Calculated properties

According to r²SCAN, ScNbRu$_{2}$ (space group F$\bar{4}$3m) has a bulk modulus B of 180 GPa.

At the r²SCAN level, Be$_{2}$Te$_{3}$O$_{8}$ (space group C2/c) shows a bulk modulus B of 32 GPa.

At the r²SCAN level, θ-TaN shows a bulk modulus B of 361 GPa. Measurements on TaN (P-6m2) find a bulk modulus of 351 GPa (powder, in situ high-pressure X-ray diffraction).

According to r²SCAN, Ti$_{12}$O$_{23}$(O$_{2}$) (space group C2/m) has a bulk modulus B of 193 GPa.

According to r²SCAN+rVV10, Mg2Be6Te7Se (space group P-4m2) has a bulk modulus B of 56 GPa.

According to r²SCAN+rVV10, CsNaLiSb (space group P-3m1) has a bulk modulus B of 14 GPa.

At the r²SCAN level, B$_{2}$Se$_{3}$ (space group Cc) shows a bulk modulus B of 72 GPa.

According to r²SCAN, CsCuHfS$_{3}$ (space group P2$_{1}$/m) has a bulk modulus B of 41 GPa.

At the r²SCAN level, La$_{2}$NiRuGe$_{2}$ (space group P$\bar{4}$m2) shows a bulk modulus B of 65 GPa.

According to r²SCAN+rVV10, Nb$_{4}$Co$_{5}$Sb$_{5}$ (space group I$\bar{4}$) has a bulk modulus B of 157 GPa.

At the r²SCAN level, Ni3IrO4 (space group Pm-3m) shows a bulk modulus B of 216 GPa.

According to r²SCAN+rVV10, RbTh$_{2}$Sb$_{3}$ (space group P$\bar{3}$m1) has a bulk modulus B of 40 GPa.

According to r²SCAN, ZrBeSi (space group P6$_{3}$/mmc) has a bulk modulus B of 145 GPa.

According to r²SCAN, Ba$_{8}$Bi$_{5}$Mg$_{3}$O$_{24}$ (space group Pm$\bar{3}$m) has a bulk modulus B of 117 GPa.

At the r²SCAN level, MgAl$_{2}$GeO$_{6}$ (space group R$\bar{3}$) shows a bulk modulus B of 219 GPa.

According to r²SCAN, Mo$_{19}$N$_{27}$ (space group P31m) has a bulk modulus B of 333 GPa.

At the r²SCAN level, Mg$_{2}$InIrTeO$_{8}$ (space group C2) shows a bulk modulus B of 123 GPa.

According to r²SCAN, Hf$_{3}$Pt$_{3}$GaSn$_{2}$ (space group Imm2) has a bulk modulus B of 151 GPa.

According to r²SCAN, Ag$_{3}$Nb$_{4}$O$_{12}$ (space group Im$\bar{3}$) has a bulk modulus B of 193 GPa.

At the r²SCAN level, La2ScZrSnSiN (space group C2/m) shows a bulk modulus B of 82 GPa.

According to r²SCAN, Ti$_{5}$C$_{4}$O$_{2}$ (space group P$\bar{3}$m1) has a bulk modulus B of 116 GPa.

According to r²SCAN, LuWC2 (space group Fd-3m) has a bulk modulus B of 257 GPa.

At the r²SCAN level, Mg$_{3}$Nb$_{2}$O$_{8}$ (space group Cmce) shows a bulk modulus B of 110 GPa.

According to r²SCAN+rVV10, AgMg2GaTe4 (space group I-42m) has a bulk modulus B of 43 GPa.